First-principles data

Task: estimate the PET-OMat-S (machine-learned potential) result for NbW2VSi5 (space group Cm, monoclinic).
Answer: shear modulus (Hill average) 109.3 GPa, Young's modulus (Hill average) 276.0 GPa, Poisson's ratio (Hill average) 0.263, longitudinal speed of sound in a polycrystal 6.333 km/s, transverse speed of sound in a polycrystal 3.591 km/s and elastic Debye temperature 490.9 K

Q: What does PET-MAD-S 1.6 (machine-learned potential) give for InGaAl2Sb4 (space group Amm2, orthorhombic)?
A: The shear modulus (Hill average) is 24.11 GPa, the Young's modulus (Hill average) is 61.80 GPa, the Poisson's ratio (Hill average) is 0.282, the Vickers hardness (empirical estimate) is 3.640 GPa, the longitudinal speed of sound in a polycrystal is 4.023 km/s and the transverse speed of sound in a polycrystal is 2.217 km/s.

Q: What does Stillinger-Weber (force field) give for HgSe (space group F-43m, cubic) (on the lattice of HgS)?
A: The shear modulus (Hill average) is 19.00 GPa, the Young's modulus (Hill average) is 52.40 GPa, the elastic constant C11 is 91.38 GPa, the elastic constant C12 is 62.77 GPa, the elastic constant C44 is 22.97 GPa and the Poisson's ratio (Hill average) is 0.379.
When unstrained HgSe (F-43m) is measured, the shear modulus is 14.8 GPa (isotropic average of measured elastic constants), the C11 is 69 GPa (0 K, 10 MHz ultrasonic pulse-echo), the C12 is 51 GPa (single crystal), the C44 is 22.7 GPa (ultrasonic wave velocities) and the Poisson's ratio is 0.361 (isotropic average of measured elastic constants).

Q: What does PBEsol+D3(BJ) give for alpha-CsSnI3 (remark: doubtful: differences from other cells or methods may come from unequal k-meshes, smearings or other settings)?
A: The shear modulus (Hill average) is 9.08 GPa, the Young's modulus (Hill average) is 23.70 GPa, the elastic constant C11 is 50.48 GPa, the elastic constant C12 is 5.10 GPa and the elastic constant C44 is 4.38 GPa.

Q: What does PET-OMat-S (machine-learned potential) give for Co3NiGe2Si2 (space group Pm, monoclinic)?
A: The shear modulus (Hill average) is 69.56 GPa and the Young's modulus (Hill average) is 182.9 GPa.

Task: estimate the SevenNet-l3i5 (machine-learned potential) result for SrPbZr2O6 (space group Pmm2, orthorhombic).
Answer: shear modulus (Hill average) 51.37 GPa, Young's modulus (Hill average) 134.6 GPa, Poisson's ratio (Hill average) 0.310, longitudinal speed of sound in a polycrystal 5.438 km/s, transverse speed of sound in a polycrystal 2.853 km/s and elastic Debye temperature 384.5 K

Q: What does PET-OMat-S (machine-learned potential) give for SrCaAlTaO6 (space group F-43m)?
A: The shear modulus (Hill average) is 99.72 GPa, the Young's modulus (Hill average) is 250.8 GPa, the elastic constant C11 is 300.1 GPa, the elastic constant C12 is 108.6 GPa, the elastic constant C44 is 102.4 GPa and the Poisson's ratio (Hill average) is 0.258.

Q: What does SevenNet-0+D3(BJ) (machine-learned potential) give for KLaSn2O6 (space group Amm2, orthorhombic)?
A: The shear modulus (Hill average) is 75.66 GPa, the Young's modulus (Hill average) is 192.8 GPa, the Poisson's ratio (Hill average) is 0.274, the longitudinal speed of sound in a polycrystal is 6.234 km/s, the transverse speed of sound in a polycrystal is 3.478 km/s and the elastic Debye temperature is 483.2 K.

Q: What does MACE-MPA-0 (machine-learned potential) give for NiCoSn2 (space group P6/mmm)?
A: The shear modulus (Hill average) is 61.12 GPa, the Young's modulus (Hill average) is 157.0 GPa, the elastic constant C11 is 203.6 GPa, the elastic constant C12 is 94.31 GPa, the elastic constant C13 is 65.73 GPa and the elastic constant C33 is 233.6 GPa.

Task: estimate the PET-MAD-S 1.6 (machine-learned potential) result for TiNbAl6 (space group Cmmm, orthorhombic).
Answer: shear modulus (Hill average) 94.14 GPa, Young's modulus (Hill average) 219.9 GPa, Poisson's ratio (Hill average) 0.168, longitudinal speed of sound in a polycrystal 7.670 km/s, transverse speed of sound in a polycrystal 4.845 km/s and elastic Debye temperature 634.3 K

Task: estimate the SevenNet-0 (machine-learned potential) result for Ta6CN2 (space group P312, trigonal).
Answer: shear modulus (Hill average) 79.45 GPa, Young's modulus (Hill average) 217.8 GPa, elastic constant C11 383.0 GPa, elastic constant C12 221.6 GPa, elastic constant C13 232.4 GPa and elastic constant C33 388.5 GPa

Task: estimate the SevenNet-l3i5 (machine-learned potential) result for Ta2Nb2CrN5 (space group C2/m).
Answer: shear modulus (Hill average) 62.08 GPa, Young's modulus (Hill average) 170.5 GPa, Poisson's ratio (Hill average) 0.373, longitudinal speed of sound in a polycrystal 5.373 km/s, transverse speed of sound in a polycrystal 2.417 km/s and elastic Debye temperature 371.1 K

Q: What does PET-MAD-S 1.6 (machine-learned potential) give for BaTaO3 (space group Pm-3m, cubic)?
A: The shear modulus (Hill average) is 99.82 GPa, the Young's modulus (Hill average) is 252.0 GPa, the elastic constant C11 is 368.9 GPa, the elastic constant C12 is 80.50 GPa, the elastic constant C44 is 77.74 GPa and the Poisson's ratio (Hill average) is 0.262.

Q: What does PET-OMat-S (machine-learned potential) give for α-Sc?
A: The shear modulus (Hill average) is 24.59 GPa, the Young's modulus (Hill average) is 63.41 GPa, the elastic constant C11 is 79.28 GPa, the elastic constant C12 is 35.63 GPa, the elastic constant C13 is 33.09 GPa and the elastic constant C33 is 89.85 GPa.
In the lab, it shows a shear modulus of 29.1 GPa (CRC handbook value), a Young's modulus of 74.4 GPa (hexagonal), a C11 of 99.3 GPa (α, hcp, 300 K), a C12 of 39.7 GPa (295 K, measured values compiled by Hearmon), a C13 of 29.5 GPa (single crystal, 300 K) and a C33 of 107 GPa (hexagonal, single crystal, 298 K).

Q: What does PET-OMat-S (machine-learned potential) give for Ga5Sb3Bi2 (space group R3m, rhombohedral)?
A: The shear modulus (Hill average) is 23.87 GPa, the Young's modulus (Hill average) is 59.27 GPa, the elastic constant C11 is 74.08 GPa, the elastic constant C12 is 22.60 GPa, the elastic constant C13 is 17.61 GPa and the elastic constant C33 is 80.02 GPa.

Q: What does PET-OMAD-S (machine-learned potential) give for HfSiC2 (space group Cm, monoclinic)?
A: The shear modulus (Hill average) is 37.15 GPa, the Young's modulus (Hill average) is 103.5 GPa, the Poisson's ratio (Hill average) is 0.394, the longitudinal speed of sound in a polycrystal is 5.299 km/s, the transverse speed of sound in a polycrystal is 2.221 km/s and the elastic Debye temperature is 320.4 K.

Task: estimate the PET-OMat-S (machine-learned potential) result for Ti5RhAl10 (space group P4mm, tetragonal).
Answer: shear modulus (Hill average) 68.54 GPa, Young's modulus (Hill average) 170.8 GPa, elastic constant C11 179.4 GPa, elastic constant C12 75.32 GPa, elastic constant C13 77.88 GPa and elastic constant C33 188.5 GPa

Task: estimate the Stillinger-Weber (force field) result for CdHgZnTe3 (space group Cc, monoclinic).
Answer: shear modulus (Hill average) 17.84 GPa, Young's modulus (Hill average) 47.33 GPa, highest zone-centre vibration of the computed cell 259.4 cm⁻¹, energy relative to the Cm order with 71% unlike pairs -0.032 meV/atom, Poisson's ratio (Hill average) 0.327 and longitudinal speed of sound in a polycrystal 3.240 km/s

Task: estimate the MACE-MPA-0+D3(BJ) (machine-learned potential) result for TiNiGe half-Heusler.
Answer: shear modulus (Hill average) 70.50 GPa, Young's modulus (Hill average) 182.7 GPa, elastic constant C11 227.4 GPa, elastic constant C12 109.9 GPa, elastic constant C44 79.63 GPa and Poisson's ratio (Hill average) 0.296

Task: estimate the PET-OMat-S (machine-learned potential) result for Se2MoO9 (space group P-3m1, trigonal).
Answer: shear modulus (Hill average) 118.5 GPa, Young's modulus (Hill average) 270.3 GPa, elastic constant C11 282.9 GPa, elastic constant C12 30.90 GPa, elastic constant C13 68.94 GPa and elastic constant C33 223.5 GPa

Q: What does SevenNet-0 (machine-learned potential) give for YMn2O4 (space group C2/c, monoclinic) (remark: not the ground state)?
A: The shear modulus (Hill average) is 42.65 GPa, the Young's modulus (Hill average) is 113.3 GPa, the Poisson's ratio (Hill average) is 0.329, the longitudinal speed of sound in a polycrystal is 6.005 km/s, the transverse speed of sound in a polycrystal is 3.033 km/s and the elastic Debye temperature is 425.7 K.

Task: estimate the DFT-PBEsol result for In2GaAlSb4 (space group Cm, monoclinic) (remark: doubtful).
Answer: shear modulus (Hill average) 22.29 GPa, Young's modulus (Hill average) 57.58 GPa, Poisson's ratio (Hill average) 0.292, Vickers hardness (empirical estimate) 3.365 GPa, longitudinal speed of sound in a polycrystal 3.775 km/s and transverse speed of sound in a polycrystal 2.047 km/s

Task: estimate the PET-MAD-S 1.6+D3(BJ) (machine-learned potential) result for In4P3Sb (space group Amm2).
Answer: shear modulus (Hill average) 25.78 GPa, Young's modulus (Hill average) 67.61 GPa, Poisson's ratio (Hill average) 0.311, Vickers hardness (empirical estimate) 3.893 GPa, longitudinal speed of sound in a polycrystal 4.298 km/s and transverse speed of sound in a polycrystal 2.249 km/s

Task: estimate the MACE-MPA-0 (machine-learned potential) result for ordered Ta0.2Nb0.8N (space group P-6m2, hexagonal).
Answer: shear modulus (Hill average) 175.1 GPa, Young's modulus (Hill average) 459.3 GPa, elastic constant C11 660.6 GPa, elastic constant C12 277.8 GPa, elastic constant C13 247.1 GPa and elastic constant C33 798.9 GPa